Calculated properties

## CsGaSe$_{2}$ [C2/c]
r²SCAN results
volume: 35.0 Å³/atom

## PdAu$_{2}$In$_{6}$ [C2/m], Immm configuration
PET-OMat-S (machine-learned potential) results
volume: 24.0 Å³/atom

## Magnéli phase Ti$_{9}$O$_{17}$, (010)-plane biaxial strain: -1%
HSE06 results
volume: 10.3 Å³/atom
expt.: unstrained Ti9O17 (P-1): volume 10.45 Å³/atom (diffraction)

## Co$_{3}$AsO$_{8}$ [R$\bar{3}$m]
PBEsol results
volume: 10.3 Å³/atom

## Bi$_{2}$Si$_{3}$O$_{9}$ [P6$_{3}$/m]
PET-MAD-S 1.6+D3(BJ) (machine-learned potential) results
volume: 13.6 Å³/atom

## PdIn [Pm$\bar{3}$m], (110)-plane biaxial strain: +1.2%
r²SCAN results
volume: 17.7 Å³/atom

## MgZnSiAl$_{2}$ [I4mm]
r²SCAN results
volume: 17.6 Å³/atom

## CaMgMo$_{2}$N$_{6}$ [P1], (010)-plane biaxial strain: -2%
r²SCAN results
volume: 13.7 Å³/atom

## SrLi$_{2}$Pd [Cmcm]
PBEsol results
volume: 22.8 Å³/atom

## MoNi$_{9}$As$_{2}$ [P4/mmm], (110)-plane biaxial strain: +2.4%
PBEsol results
volume: 11.6 Å³/atom

## VSn3SSe7 [P3m1]
HSE06+D3(BJ) results
volume: 23.0 Å³/atom

## Sc$_{3}$Ag$_{3}$CrSe$_{8}$ [R$\bar{3}$m]
PBEsol results
volume: 21.7 Å³/atom

## Ta$_{2}$RuPt [Cmmm]
MACE-MPA-0 (machine-learned potential) results
remark: doubtful
volume: 16.2 Å³/atom

## Sr2AgSb [Fm-3m]
r²SCAN+D3(BJ) results
volume: 30.6 Å³/atom

## Y$_{3}$ZrRh$_{4}$ [P4/mmm], (001)-plane biaxial strain: -1%
PET-OMAD-S (machine-learned potential) results
volume: 18.7 Å³/atom

## Y$_{4}$Bi$_{2}$Se$_{9}$ [P$\bar{1}$]
rev-vdW-DF2 results
volume: 28.6 Å³/atom